Ba2ZrSnO6 in P4/mmm; GGA-PBE; theoretical lowest direct band-gap energy E_dir: 1.943 eV; vs measured: BaZr0.5Sn0.5O3 (alloy, Pm-3m): band gap 4.2 eV (UV-vis diffuse reflectance at room temperature)
In3GaSe4 in P3m1, (0001) biaxial strain, ε = -2%; HSE06@PBE; theoretical lowest direct band-gap energy E_dir: 1.346 eV
Ca2BiTaO6 in I4/m; GGA-PBEsol; theoretical lowest direct band-gap energy E_dir: 2.412 eV
Sn3SiC4 in P-43m, +1.5% biaxial (001) strain at constant perpendicular cell length; r²SCAN; theoretical lowest direct band-gap energy E_dir: 1.904 eV